Simulation summary

Sn5S4Te (space group No. 166) was studied in r2SCAN+rVV10, where its volume equals 25.5 Å³/atom.

TiVS4 (space group No. 10) (on the lattice of HfVS4) was studied in BEEF-vdW (remark: doubtful: it relaxed to a cell whose proportions differ from the given one's by over 8%), where its magnetic moment equals 0.17 μB/atom.

Sn3Si7 (space group No. 119) (+3% uniaxial strain along [110]) was studied in SevenNet-l3i5 (machine-learned potential) (remark: without LO-TO splitting), where its highest zone-center phonon equals 419 cm-1.

Fr2MnI2Cl4 (space group No. 139) (+0.5% biaxial strain in the (001) plane) was studied in optB88-vdW+U, where its largest spin moment on one atom equals 3.809 μB.

Within LDA, AlBN2 (space group No. 115) (at 5 GPa) is found to have a volume of 7.7 Å³/atom.

Within PET-MAD-S 1.6 (machine-learned potential), In5As3Sb2 (space group No. 44) is found to have an elastic Debye temperature of 213.3 K.

Within rVV10, As2Sb2S3Se3 (space group R3m) is found to have a hole mass (harmonic mean over directions) of 0.284 m_e.

InAg4Sn (space group No. 12) was studied in GAM (remark: doubtful: it relaxed to a cell whose proportions differ from the given one's by over 8%), where its density of states within about 0.2 eV of the Fermi level equals 0.283 states/eV per atom.

Within r2SCAN+rVV10, Mo3TaSe6Te2 (space group No. 10) (remark: without LO-TO splitting) is found to have a highest zone-center phonon of 297 cm-1.

CuAl3Sb2Te2 (space group No. 115) was studied in PBEsol, where its lowest optical phonon at the zone centre (negative if imaginary) equals 47.37 cm⁻¹.

Within PET-OMAD-S (machine-learned potential), Mg2HfZn3 (space group No. 123) (remark: without LO-TO splitting) is found to have a highest zone-center phonon of 235 cm-1.

Within r2SCAN+SOC, Nb3RuCN3 (space group Pm) (remark: doubtful: it includes the strain energy of another functional's geometry) is found to have a formation energy of -0.72 eV/atom.

Within HSE06, TiSiO4 (space group Pmc21) is found to have a computed smallest direct gap of 3.968 eV.

Within PBEsol+DMFT, Hf2RuZn (space group No. 123) is found to have a largest lasting moment of a d shell in the paramagnet of 0.045 μB, a largest instantaneous moment of a d shell of 1.470 μB and a mass enhancement of the quasiparticles of 1.040.

Hf7TiN4 (space group No. 44) was studied in PBEsol, where its density of states within about 0.4 eV of the Fermi level equals 0.433 states/eV per atom and its highest zone-centre vibration of the computed cell equals 583.5 cm⁻¹.

Experimentally, Mg0.5Zn0.5O (alloy) has a band gap of 4.5 eV (film, metastable solid solution). Within r2SCAN, MgZnO2 (space group No. 164) (at 5 GPa) is found to have a computed band gap of 2.73 eV.

Within r2SCAN, WNi2 (space group No. 71) is found to have a volume of 12.1 Å³/atom.

Within LDA+U, PdO2 (space group R-3m) (remark: without LO-TO splitting) is found to have a highest zone-center phonon of 590 cm-1.

Within TPSS, smithsonite (ZnCO3) (space group R-3c) (at 6 GPa) is found to have a computed band gap of 4.01 eV.

K3EuBi2S6 (space group No. 12) was studied in HSE06 (remark: doubtful), where its computed band gap equals 0.92 eV.

SnSi2O6 (space group No. 46) was studied in r2SCAN, where its highest zone-centre vibration of the computed cell equals 1172 cm⁻¹.

When SrSi2 (I41/amd) is measured, the formation enthalpy is -120.9 kJ/mol (298 K, Knudsen effusion mass spectrometry and weight loss). Within PET-OMat-S (machine-learned potential), strontium disilicide (space group No. 166) is found to have a formation energy of -0.35 eV/atom.

Mo2IrRh (space group No. 123) was studied in PBEsol, where its density of states within about 0.2 eV of the Fermi level equals 0.532 states/eV per atom, its mean Fermi velocity equals 6.821 10⁵ m/s, its shear modulus (Hill average) equals 179.4 GPa, its Young's modulus (Hill average) equals 453.3 GPa, its elastic constant C11 equals 458.8 GPa and its elastic constant C12 equals 272.6 GPa.

niobium tetratelluride (space group No. 124) was studied in PBEsol (remark: without LO-TO splitting), where its highest zone-center phonon equals 225 cm-1.